According to PBEsol, a neutral nitrogen-site vacancy (site 1 of 2) in Hf5CN4 (I4/mmm, #139) (50-atom simulation cell) has an average DOS within approximately ±0.4 eV of the Fermi level of 0.270 states/eV per atom.

At the r²SCAN level, a neutral S vacancy (site 1 of 2) in Pt3S2Se2Te2 (P3m1) (36-atom cell, from the pure elements) (remark: doubtful: it includes the strain energy of another functional's geometry) shows a formation enthalpy of 1.3 eV.

At the optPBE-vdW level, Cu4MnNiGe2S8 (Amm2, #38) (remark: doubtful: it includes the strain energy of another functional's geometry) shows a ΔEf of -0.4 eV atom⁻¹.

According to MACE-MPA-0 (machine-learned potential), Cs2IrCl4IBr (I4mm, #107) has a ΔEf of -1.2 eV atom⁻¹.

At the PBEsol level, Cs2AgBiI4Br2 (I4/mmm) (remark: doubtful: the cell and its end members may not have kept one structure) shows an enthalpy of mixing ΔH_mix from the Fm-3m end members Cs2AgBiBr6 and Cs2AgBiI6 of 4.648 meV atom⁻¹.

At the LDA level, a free-standing 2D crystal of Sn2Te2Se (R-3m, #166) (layer number N = 1) shows a cleaving energy of 0.3 J/m2.

According to LDA, the (100) face of ZrAg2 (I4/mmm, #139) (film thickness 5.3 Å) (remark: doubtful) has an average DOS within approximately ±0.2 eV of the Fermi level of 0.912 states/eV per atom.

According to r²SCAN+D3(BJ)-ATM, neutral yttrium on the calcium site in CaYSe2F (P4/nmm, #129) (30-atom simulation cell) has a theoretical largest gap near EF of 0.317 eV and a theoretical energy gap between occupied and unoccupied states of 0.000 eV.

At the r²SCAN level, Pt5PdCu4 (P4/mmm, #123) shows a volume per atom of 14 Å³ per atom.

At the r²SCAN+rVV10 level, CoAl3 (P6_3/mmc, #194) shows a ΔEf of -0.4 eV atom⁻¹. Experimentally, CoAl3 (phase not stated) has a formation enthalpy of -36.4 kcal/mol (298 K).

At the DD-RSH-CAM level, neutral interstitial oxygen in KZrF5 (Immm, #71) (28-atom simulation cell) shows a theoretical largest gap near EF of 12.02 eV and a theoretical energy gap between occupied and unoccupied states of 12.02 eV.

At the HSE06 level, hexagonal Pd2Si shows an average DOS within approximately ±0.4 eV of the Fermi level of 0.168 states/eV per atom.

At the HSE06 level, the (110) face of HfPd2Cu (P4/mmm, #123) (film thickness 7.1 Å) shows a theoretical VBM–CBM gap of 0.0 eV.

At the r²SCAN+SOC level, the (101) face of ScGe (I4_1/amd, #141) (film thickness 7.6 Å) shows an average DOS within approximately ±0.2 eV of the Fermi level of 0.609 states/eV per atom.

At the HSE06 level, β-Mg2P2O7 shows a theoretical VBM–CBM gap of 7.4 eV.

According to r²SCAN, the (11-20) face of Pb4CdSTe4 (R-3m, #166) (film thickness 4.4 Å) has a theoretical Eg^dir of 1.637 eV.

At the PBEsol level, a (10-10)-oriented slab of Na3Ba3AsSb2 (ca. 7 Å thick, in the ordered crystal's own setting, outermost Ba sites occupied by Sr) shows an E_vac − E_CBM of 3.1 eV.

At the r²SCAN level, the (110) face of SnSeTe (Pnma, #62) (film thickness 7.8 Å) shows an average DOS within approximately ±0.2 eV of the Fermi level of 0.378 states/eV per atom.

According to MEAM (force field), MoPt5 (P-62m) (remark: without LO-TO splitting) has a maximum zone-center phonon frequency (no LO-TO splitting) of 208 cm⁻¹.

According to r²SCAN+SOC, the (101) face of La3V2N6 (I4/mmm, #139) (film thickness 3.8 Å) has an average DOS within approximately ±0.2 eV of the Fermi level of 0.536 states/eV per atom.

According to Stillinger-Weber (force field), ZnSe (R3m) has a volume per atom of 23 Å³ per atom. When ZnSe (F-43m) is measured, the volume is 22.76 Å³/atom (diffraction).

At the r²SCAN level, a substitutional sulfur impurity at the iodine site (next to 2 Ca and 1 Sr) in a sheet of Sr2CaI6 (1 out of 18) shows an ionisation energy of 6.9 eV.

According to PBEsol, In4Ga2ScAlO12 (P1) (remark: doubtful: it relaxed to a cell whose proportions differ from the given one's by over 8%) has a volume per atom of 12 Å³ per atom.

According to vdW-DF2, Mg2ZrNi9 (R-3m, #166) (remark: doubtful) has a DOS spin polarization near EF of -4.08 % and a largest local spin magnetic moment μ_spin of 0.068 μB.